First-principles data

compound & space group & case & experiment & functional & result \\
\hline
W2SSeTe2 & P3m1 & +3% biaxial strain in the (0001) plane & - & DFT (LDA) & lowest Γ-point phonon frequency excluding acoustic modes (imaginary reported as negative) 26.13 1/cm \\
ordered GaSe0.75S0.25 & P3m1, trigonal & - & - & PBE+D3(BJ) & average electron effective mass 0.13 m_0 \\
SnPb2S2Se & Imm2, orthorhombic & under uniaxial strain of -1% in the [100] direction & - & DFT-PBEsol & unit-cell parameter a 4.128 Å; b lattice parameter 5.923 Å; length of lattice vector c 12.62 Å; calculated density 7.280 g/cm^3; average nearest-neighbour interatomic distance 2.907 Å; shortest Pb–X distance (X in the first shell) 2.909 Å \\
Sn2CuAu & P-6m2, hexagonal & - & - & PET-OMat-S (machine-learned potential) & c44 28.29 GPa \\
TiSnBa2O6 & Fm-3m, cubic & - & - & DFT-PBE & heat of formation -2.67 eV per atom \\
Ta3ZrSi4 & Pmm2, orthorhombic & - & - & DFT-PBE & heat of formation -0.30 eV per atom \\
Al2InScN4 & P-42m, tetragonal & lattice parameters set to ScGaAl2N4 values & - & DFT-PBEsol & low-frequency dielectric constant 9.8 \\
Al2GaSc3N6 & Cm, monoclinic & - & - & MACE-MPA-0 (machine-learned potential) & lowest Γ-point phonon frequency excluding acoustic modes (imaginary reported as negative) 88.19 1/cm \\
Cu2Ca3O4Cl2 & I4/mmm, tetragonal & - & a = 3.861, c = 21.349 Å (powder X-ray diffraction) & r2SCAN+D3(BJ) & unit-cell parameter a 3.837 Å; length of lattice vector c 21.06 Å; calculated density 4.094 g/cm^3; average nearest-neighbour interatomic distance 2.226 Å \\
ordered Ga0.5Al0.5N & P3m1, trigonal & - & - & DFT-PBEsol & low-frequency dielectric constant 9.5 \\
Zn2CdAs2 & P-42m, tetragonal & lattice parameters set to CdZn2P2 values & - & PBE+D3(BJ) & theoretical E_g 0.00 eV \\
delta-WN & P-6m2 & - & - & DFT (r2SCAN) & electronic density of states near the Fermi level (within about 0.2 eV) 0.489 states/eV per atom; average electron speed at the Fermi level 7.403 10⁵ m/s \\
ZnHg2Cd3Te6 & P3m1, trigonal & - & - & PET-MAD-S 1.6 (machine-learned potential) & heat of formation -0.45 eV per atom \\
germanium carbide & P3m1, trigonal & -3% equibiaxial strain in (0001) & - & SevenNet-l3i5+D3(BJ) (machine-learned potential) & strain energy per atom 32.87 meV per atom; average in-plane stress (σ_xx + σ_yy)/2 (tensile > 0) -15.72 GPa \\
NbHf3O8 & Pmm2, orthorhombic & under uniaxial strain of -2.25% in the [001] direction & - & PET-OMAD-S (machine-learned potential) & strain energy per atom 5.545 meV per atom; σ_uniaxial (tensile > 0) -7.715 GPa \\
ordered Hf0.75Ti0.25Si2 & C222, orthorhombic & +2% equibiaxial strain in (001) & - & DFT-PBE & unit-cell parameter a 8.716 Å; b lattice parameter 9.015 Å; length of lattice vector c 4.962 Å; calculated density 6.883 g/cm^3; average nearest-neighbour interatomic distance 2.642 Å; shortest Hf–X distance (X in the first shell) 2.693 Å \\